Computed values

formula; symmetry; system; method; calculated Eg [eV]; measured
orthorhombic AgS2TaO7; #63; (100) in-plane biaxial strain of -0.8%; HSE06+D3(BJ); 3.6; -
rhombohedral ScSiO; #166; in the YSiO lattice; GW (G₀W₀@r2SCAN); 1.1; -
orthorhombic NiGe; #62; +1.5% shear deformation between [010] and [100]; vdW-DF2; 0.0; -
tetragonal Rb2SrCdSb2; #115; -; DFT-r2SCAN; 0.9; -
tetragonal Ba2Sr2Sb2O; #139; -; DFT-HSE06; 1.1; -
trigonal ordered Hf0.75Zr0.25Sb0.5As0.5; #164; -; r2SCAN-L; 0.0; -
Ta2MoS5Se; Cm; +1.5% shear strain between [100] and [010]; HSE06+D3(BJ); 0.0; -
triclinic TeSe3O; #1; [010] axis strained uniaxially by +3%; DFT-HSE06; 1.8; -
rhombohedral LiHgSeH; #166; -; PBEsol0; 2.3; -
monoclinic BeCdHgTe3; #8; -; DFT-HSE06; 1.5; -
rhombohedral NiNa2Mn2O6; #146; -; DFT-HSE06; 3.3; -
FeCl2F6; R-3; at 6 GPa; r2SCAN+D3(BJ); 0.0; -
monoclinic Sc6AsP2Sb3; #12; (010) in-plane biaxial strain of -1.5%; DFT-HSE06; 0.0; -
Cs2KSnOF5; I4mm; -; DFT-PBEsol; 2.9; -
tetragonal WRu4Al3; #139; -; r2SCAN-L; 0.0; -
coronene (C24H12); -; -; HISS; 3.2; C24H12 (P21/c): optical gap = 2.8 eV (film, 100 nm, electron energy-loss spectroscopy)
orthorhombic SrHgF4; #63; -; WC; 1.7; -
orthorhombic ordered Ga0.25Al0.75P0.5Sb0.5; #38; [001] axis strained uniaxially by -3%; optB88-vdW; 0.6; -
rhombohedral ordered GaAs0.4Sb0.6; #160; (0001) in-plane biaxial strain of +0.75%; DFT-r2SCAN; 0.0; -
tetragonal Ca2HfGeO6; #87; -; evGW@r2SCAN; 7.7; -
rhombohedral In2Al5P5Sb2; #160; +3% strain along [11-20], no Poisson relaxation; DFT-HSE06; 0.9; -
trigonal HfSn4Se10; #164; (0001) in-plane biaxial strain of -1%; rev-vdW-DF2; 0.4; -
hexagonal ZrAl2; #180; in the ZrSi2 lattice; DFT-HSE06; 0.0; unstrained ZrAl2 (P63/mmc): band gap = 0 eV (a metal, no gap)
monoclinic C5H5ClIAs; #11; under 2 GPa pressure; HSE06+D3(BJ); 3.0; -
Nb2MnIr2NiAl2; P-4m2; -; DFT-HSE06; 0.0; -
tetragonal PrSCl; #129; -; TASK; 0.6; -
tetragonal ordered KO4I0.5Br0.5; #119; -; DD-r2SCANH; 7.0; -
Ta3PdAu2; P4/mmm; -; DFT-HSE06; 0.0; -
tetragonal SrCuSeF; #129; -; evGW@r2SCAN; 2.9; SrCuSeF (P4/nmm): optical gap = 2.8 eV (at an unstated temperature, by optical transmission, on a film)
orthorhombic Zn2AlNSe2; #36; -; TASK; 3.3; -
monoclinic Hf2SnSe6; #12; +3.6% shear deformation between [010] and [100]; DFT-HSE06; 0.9; -
monoclinic Ag3POSe3; #8; -; DFT-HSE06; 1.1; -